Simulation summary

Q: What does MACE-MPA-0 (machine-learned potential) give for B2 Pb1 Sn1 Ti4 (P2/m, No. 10)?
A: The shear modulus (Hill average) is 49.88 GPa, the Young's modulus (Hill average) is 129.0 GPa, the Poisson's ratio (Hill average) is 0.293, the longitudinal speed of sound in a polycrystal is 4.996 km/s, the transverse speed of sound in a polycrystal is 2.704 km/s and the elastic Debye temperature is 353.6 K.

Task: estimate the PET-OMat-S (machine-learned potential) result for HfTaMn2 (I41/amd).
Answer: shear modulus (Hill average) 70.11 GPa, Young's modulus (Hill average) 186.6 GPa, highest zone-centre vibration of the computed cell 254.3 cm⁻¹, energy relative to the P4/mmm order 4.402 meV/atom, Poisson's ratio (Hill average) 0.331 and longitudinal speed of sound in a polycrystal 4.621 km/s

Q: What does PET-OMat-S (machine-learned potential) give for ZnTe (R3m)?
A: The shear modulus (Hill average) is 20.27 GPa, the Young's modulus (Hill average) is 52.17 GPa, the elastic constant C11 is 70.17 GPa, the elastic constant C12 is 30.78 GPa, the elastic constant C13 is 20.47 GPa and the elastic constant C33 is 83.25 GPa.
In experiments on ZnTe (F-43m), the shear modulus is 23.4 GPa. In experiments on ZnTe (zincblende, F-43m), the Young's modulus is 64 GPa (isotropic polycrystal average).

Q: What does SevenNet-l3i5 (machine-learned potential) give for Au1 Li1 O4 Sr2 (P4/mmm, No. 123)?
A: The shear modulus (Hill average) is 43.55 GPa, the Young's modulus (Hill average) is 110.2 GPa, the elastic constant C11 is 206.9 GPa, the elastic constant C12 is 44.03 GPa, the elastic constant C13 is 18.76 GPa and the elastic constant C33 is 143.4 GPa.

Task: estimate the PET-OMat-S (machine-learned potential) result for Ag1 Cu1 Sn6 (R-3, No. 148).
Answer: shear modulus (Hill average) 4.08 GPa, Young's modulus (Hill average) 11.86 GPa, elastic constant C11 56.24 GPa, elastic constant C12 51.38 GPa, elastic constant C13 35.34 GPa and elastic constant C33 42.34 GPa

Q: What does rVV10 give for Li1 Na1 S4 V2 (P-3m1, No. 164) (in the unit cell of NaLiTa2S4)?
A: The shear modulus (Hill average) is 41.39 GPa, the Young's modulus (Hill average) is 99.07 GPa, the elastic constant C11 is 130.8 GPa, the elastic constant C12 is 31.61 GPa and the elastic constant C13 is 15.23 GPa.

Task: estimate the vdW-DF2 result for C1 O1 Se1 (R3m, No. 160).
Answer: shear modulus (Hill average) 3.96 GPa, Young's modulus (Hill average) 10.15 GPa, elastic constant C11 10.74 GPa, elastic constant C12 4.79 GPa and elastic constant C13 2.14 GPa

Q: What does vdW-DF give for Sb (elemental antimony) (C2/m, No. 12)?
A: The shear modulus (Hill average) is 12.92 GPa and the Young's modulus (Hill average) is 32.61 GPa.
As measured, Sb (A7, R-3m) has a shear modulus of 20.7 GPa. As measured, Sb (R-3m) has a Young's modulus of 77.5 GPa.

Task: estimate the MACE-MPA-0 (machine-learned potential) result for Cl2 I2 K2 Mg1 (I4/mmm, No. 139).
Answer: shear modulus (Hill average) 9.87 GPa, Young's modulus (Hill average) 25.04 GPa, elastic constant C11 35.56 GPa, elastic constant C12 13.15 GPa, elastic constant C13 10.31 GPa and elastic constant C33 25.97 GPa

Q: What does GGA-PBEsol give for Al2 Mg3 S6 (R3, No. 146) (in the unit cell of Mg3Al2Se6)?
A: The shear modulus (Hill average) is 19.52 GPa, the Young's modulus (Hill average) is 46.93 GPa, the elastic constant C11 is 54.23 GPa, the elastic constant C12 is 14.44 GPa and the elastic constant C13 is 10.50 GPa.

Q: What does PET-MAD-S 1.6 (machine-learned potential) give for Au1 Cd1 K1 S2 (P2/c, No. 13) (in the unit cell of KAuCdSe2)?
A: The shear modulus (Hill average) is 6.74 GPa, the Young's modulus (Hill average) is 17.45 GPa, the Poisson's ratio (Hill average) is 0.295, the longitudinal speed of sound in a polycrystal is 2.209 km/s, the transverse speed of sound in a polycrystal is 1.190 km/s and the elastic Debye temperature is 129.0 K.

Task: estimate the PET-OMat-S (machine-learned potential) result for Fe3 Rh1 Ta4 (P4/mmm, No. 123).
Answer: shear modulus (Hill average) 51.70 GPa, Young's modulus (Hill average) 143.4 GPa, elastic constant C11 280.9 GPa, elastic constant C12 157.6 GPa, elastic constant C13 187.7 GPa and elastic constant C33 273.0 GPa